According to MACE-MPA-0 (machine-learned potential), TaSiCSn in P3m1 has a volume per atom of 16.9 Å^3/atom.

At the DFT (PBEsol) level, YBCO (YBa2Cu3O7) shows a unit cell dimension a of 3.787 angstrom, a length of lattice vector b of 3.867 angstrom, a unit-cell edge length c of 11.50 angstrom, a volumetric mass density of 6.568 g/cm3 and a ⟨d_NN⟩ of 2.069 angstrom. In the lab, YBa2Cu3O7 (Pmmm) shows a = 3.813, b = 3.881, c = 11.633 Å (diffraction, on the paper's own axes) and a density of 6.38 g/cm³ (300 K, oxygen content 7-y, X-ray density).